Calculated properties

With HSEsol, we obtain for a two-dimensional crystal of KI (potassium iodide) an ionisation energy of 6.56 eV.
With PBE, we obtain for La₂Cr₇Ni intermetallic [I4₁md, #109] an atomic volume of 16.5 Å³/atom.
With SevenNet-l3i5 (machine-learned potential), we obtain for TiIr₂NiSi₄ (titanium iridium nickel silicide) [Pm, #6] (remark: doubtful: it relaxed to a cell whose proportions differ from the given one's by over 8%) a frequency of the lowest Γ-point optical mode (negative values denote imaginary frequencies) of 96.28 cm⁻¹.
Calculations on Sr₂ZrPbO₆ (strontium zirconium lead oxide) [Fm3̄m, #225] with PBE yield an effective mass of electrons of 0.38 m_e.
With PBE+U, we obtain for Sr₄V₂AgO₉ (strontium vanadium silver oxide) [Fmm2, #42] an a-axis length of 5.478 Å, a b-axis lattice constant of 29.93 Å and a cell length c of 5.501 Å.
Calculations on Hg₂ZnTe₃ (mercury zinc telluride) [C2, #5] (+2% biaxial strain in the (100) plane) with PBE0@PBE yield a calculated min. direct gap of 1.838 eV.
With PET-OMAD-S (machine-learned potential), we obtain for Mo₂PtAg intermetallic [Pmm2, #25] a ΔHf of 0.11 eV per atom.
Experiment gives WMoS2Se2 (alloy, P63/mmc) an optical gap of 1.74 eV (nanostructure, UV-Vis absorbance). Calculations on WMoS₂Se₂ [P6̄m2, #187] (-1.5% biaxial strain in the (0001) plane) with GW (G0W0@PBE) (remark: doubtful) yield a calculated min. direct gap of 1.819 eV.
With PET-OMAD-S (machine-learned potential), we obtain for Sc₃Zn₂CdGa₃O₁₂ [Cm, #8] an atomic volume of 11.5 Å³/atom.
Calculations on LuCo4B [P6/mmm] (spins ferromagnetic) with PBE yield a density of states within about 0.4 eV of the Fermi energy of 1.117 states/eV per atom, a spin polarisation of the electronic states near the Fermi level of -52.83 % and a highest spin moment of any atom of 1.588 μB.
Calculations on Ti₅HfCN₅ [P3m1, #156] with GFN1-xTB (tight binding) yield a frequency of the lowest Γ-point optical mode (negative values denote imaginary frequencies) of 73.04 cm⁻¹.
With MACE-MPA-0 (machine-learned potential), we obtain for MoSi₂C₃ [Imm2, #44] an atomic volume of 11.5 Å³/atom.
Calculations on TaMo₂Cu₂Al₆ intermetallic [Cm, #8] (+1.6% biaxial strain in the (001) plane) with PBE yield a longest Mo–X distance (X = first-shell neighbor) of 2.997 Å and a strain component in the direction normal to (001) of -1.597 %.
Calculations on TiV3Co4Si4 [Pm] (+1.6% uniaxial strain along [100]) with PBE yield a density of states within about 0.4 eV of the Fermi energy of 0.737 states/eV per atom.
Calculations on TiRu₃O₈ (titanium ruthenium oxide) [Immm, #71] (+1.6% biaxial strain in the (001) plane) with r²SCAN yield an a-axis length of 6.105 Å, a b-axis lattice constant of 6.568 Å, a cell length c of 6.439 Å, a D_calc of 6.163 g/cm3, a nearest-neighbor distance averaged over all atoms of 1.954 Å and a shortest O–neighbor distance in the first coordination shell of 1.943 Å.
With r²SCAN+D3(BJ), we obtain for Pt3Se2Te4 [C2/m] (C2/m order with 39% unlike pairs) an atomic volume of 23.9 Å³/atom.
Calculations on HfCrC (hafnium chromium carbide) [Pnma, #62] (on the lattice of HfMoC) with PBEsol yield a density of states within about 0.4 eV of the Fermi energy of 0.743 states/eV per atom.
Calculations on NaTaSO₂ [P4/mmm, #123] (+2% biaxial strain in the (110) plane) with r²SCAN yield an energy relative to the unstrained structure of 9.323 meV/atom and an average in-plane normal stress (+ tensile, − compressive) of 4.927 GPa.
With PBE0, we obtain for Sr₂GeMnO₆ [P3̄m1, #164] (remark: not the ground state) a magnetic moment of 0.30 μ_B/atom.
With r²SCAN, we obtain for TiHfCN [P4/mmm, #123] (-1.6% uniaxial strain along [001]) a frequency of the lowest Γ-point optical mode (negative values denote imaginary frequencies) of 221.6 cm⁻¹.
In experiments on Y2O3 (Ia-3), the band gap is 5.6 eV (approximate). With PBE0, we obtain for A-type Y₂O₃ [P3̄m1, #164] a calculated min. direct gap of 6.645 eV.
Calculations on Al₃BiAsSb [P3m1, #156] with r²SCAN (remark: doubtful: the gap is so narrow that the bands may be inverted) yield an effective mass of electrons of 0.08 m_e.
Calculations on NaTlO [P63mc] (+0.5% biaxial strain in the (0001) plane) with PET-OMat-S (machine-learned potential) (remark: without LO-TO splitting) yield a highest optical phonon frequency at Γ of 393 cm⁻¹.
Calculations on cubic CsPbBr₃ (+0.75% biaxial strain in the (001) plane) with LDA yield a calculated bandgap of 1.19 eV.